DFT-LDA run on C1 Si4 [I41/amd] finished: density of states within about 0.2 eV of the Fermi level = 0.103 states/eV per atom
mBEEF run on CsCl-type indium monotelluride finished: density of states within about 0.2 eV of the Fermi level = 0.620 states/eV per atom, mean Fermi velocity = 7.545 10⁵ m/s
PBEsol+SOC run on Al5 Co4 Rh1 [P4/mmm] (remark: doubtful) finished: density of states within about 0.2 eV of the Fermi level = 0.459 states/eV per atom
r2SCAN meta-GGA run on W5Al2C3 [R-3m], at 5 GPa finished: density of states within about 0.2 eV of the Fermi level = 0.599 states/eV per atom
HSEsol run on Ag2 Co2 Cu3 [Cm] finished: density of states within about 0.2 eV of the Fermi level = 0.256 states/eV per atom, spin polarisation near the Fermi level = -17.17 %, largest spin moment on one atom = 2.305 μB
WC run on Ba3 Ge2 Hg4 [C2/m] finished: density of states within about 0.2 eV of the Fermi level = 0.458 states/eV per atom
mBEEF run on AlTaNi2 [P4/mmm] finished: density of states within about 0.2 eV of the Fermi level = 0.656 states/eV per atom
rVV10 run on Ni2 Te1 [Cmcm] finished: density of states within about 0.2 eV of the Fermi level = 1.228 states/eV per atom
optPBE-vdW run on Ga1 N1 Nb3 [Cmcm], (001) in-plane biaxial strain of -1.6% finished: density of states within about 0.2 eV of the Fermi level = 0.506 states/eV per atom
HSE06 hybrid DFT run on Mo1 Ta1 W5 [Fmm2], (001) in-plane biaxial strain of -4.5% finished: density of states within about 0.2 eV of the Fermi level = 0.308 states/eV per atom, energy relative to the unstrained cell = 118.4 meV/atom, mean in-plane stress, positive in tension = -29.56 GPa
MGGAC run on B1 Bi5 Ga3 In1 [R3m] finished: density of states within about 0.2 eV of the Fermi level = 0.074 states/eV per atom
DFT-LDA run on AIS [P3m1], using the AgInSe2 cell parameters (remark: doubtful: the average over energy may be far from the value at the Fermi level itself, and can even change the other way) finished: density of states within about 0.2 eV of the Fermi level = 0.207 states/eV per atom
r2SCAN meta-GGA run on Cu1 F6 Ni1 Rb2 [Fm-3m] finished: density of states within about 0.2 eV of the Fermi level = 0.612 states/eV per atom, spin polarisation near the Fermi level = -42.34 %, largest spin moment on one atom = 1.619 μB
r2SCAN meta-GGA run on Pt4 Rh3 [Immm] finished: density of states within about 0.2 eV of the Fermi level = 1.728 states/eV per atom
DFT (PBEsol) run on B2 LuZn [Pm-3m] finished: density of states within about 0.2 eV of the Fermi level = 0.847 states/eV per atom, mean Fermi velocity = 3.998 10⁵ m/s
HSE06 hybrid DFT run on Al1 Au2 Zr1 [P63/mmc], (0001) in-plane biaxial strain of -1.6% finished: density of states within about 0.2 eV of the Fermi level = 0.403 states/eV per atom
r²SCAN+D3(BJ)-ATM run on B4 Nb3 Ti1 [Pmm2] finished: density of states within about 0.2 eV of the Fermi level = 0.265 states/eV per atom
r2SCAN meta-GGA run on corundum-type V2O3 [R-3c] finished: density of states within about 0.2 eV of the Fermi level = 0.511 states/eV per atom, spin polarisation near the Fermi level = 100 %, largest spin moment on one atom = 1.903 μB [measured: ordered moment = 1.2 μB (for V)]
r2SCAN meta-GGA run on Al1 Ni4 Ti2 Zn1 [P-3m1], using the Hf2Ni4ZnAl cell parameters finished: density of states within about 0.2 eV of the Fermi level = 0.787 states/eV per atom, shear modulus (Hill average) = 39.11 GPa, Young's modulus (Hill average) = 105.3 GPa, elastic constant C11 = 185.4 GPa, elastic constant C12 = 100.1 GPa, elastic constant C13 = 74.02 GPa
r²SCAN+D3(BJ) run on In2 S2 Te1 [R3m], -2.25% [0001] uniaxial strain, lateral dimensions fixed finished: density of states within about 0.2 eV of the Fermi level = 0.225 states/eV per atom, energy relative to the unstrained cell = 1.706 meV/atom, uniaxial stress, positive in tension = -1.025 GPa
rev-vdW-DF2 run on ZrSnSe2Te2 [P-3m1], +1.5% biaxial strain in the (0001) plane finished: density of states within about 0.2 eV of the Fermi level = 0.342 states/eV per atom, energy relative to the unstrained cell = 3.739 meV/atom, mean in-plane stress, positive in tension = 1.409 GPa
WC run on MoCl3 [Pm-3m] finished: density of states within about 0.2 eV of the Fermi level = 1.183 states/eV per atom, mean Fermi velocity = 3.917 10⁵ m/s
HSEsol run on Al1 Ir1 U1 [P-62m] finished: density of states within about 0.2 eV of the Fermi level = 0.462 states/eV per atom, spin polarisation near the Fermi level = 8.37 %, largest spin moment on one atom = 1.913 μB [measured: ordered moment = 0.93 μB (for U, give or take 0.1, at a low temperature, by neutron diffraction, on a single crystal)]
r2SCAN meta-GGA run on TiSi [P4/mmm] finished: density of states within about 0.2 eV of the Fermi level = 0.536 states/eV per atom
MGGAC run on Ge2 Ni1 Pd2 W1 [P-4m2], under an applied pressure of 3 GPa finished: density of states within about 0.2 eV of the Fermi level = 0.951 states/eV per atom
r2SCAN meta-GGA run on Ag2 B1 Rh4 Sc2 [I4/mmm], using the Sc2Rh4Cu2B cell parameters finished: density of states within about 0.2 eV of the Fermi level = 0.262 states/eV per atom
DFT (PBEsol) run on Ni6 Pd1 Pt1 [P-6m2], spin polarisation off finished: density of states within about 0.2 eV of the Fermi level = 3.018 states/eV per atom, energy relative to the ferromagnetic start = 52.89 meV per Ni atom
r²SCAN+SOC run on Mo1 Ni8 V1 [P4/m] finished: density of states within about 0.2 eV of the Fermi level = 1.088 states/eV per atom
BEEF-vdW run on Fe3 Mn1 Ni5 Pd1 [Pmm2] finished: density of states within about 0.2 eV of the Fermi level = 0.782 states/eV per atom, spin polarisation near the Fermi level = -58.98 %, largest spin moment on one atom = 3.442 μB
r2SCAN meta-GGA run on MoCo7 [Pmmm], on the lattice of FeCo7 finished: density of states within about 0.2 eV of the Fermi level = 0.822 states/eV per atom, spin polarisation near the Fermi level = -40.12 %, largest spin moment on one atom = 1.922 μB
DFT (PBEsol) run on CoNi [R-3m] finished: density of states within about 0.2 eV of the Fermi level = 1.089 states/eV per atom, mean Fermi velocity = 3.439 10⁵ m/s, spin polarisation near the Fermi level = -71.05 %, largest spin moment on one atom = 1.618 μB, energy relative to the P4/mmm structure = 3.41 meV/atom [measured: CoNi (Fm-3m): ordered moment = 1.8 μB (for Co, neutron diffraction)]
LAK run on Cr1 Ta3 Zr2 [R-3m] finished: density of states within about 0.2 eV of the Fermi level = 1.411 states/eV per atom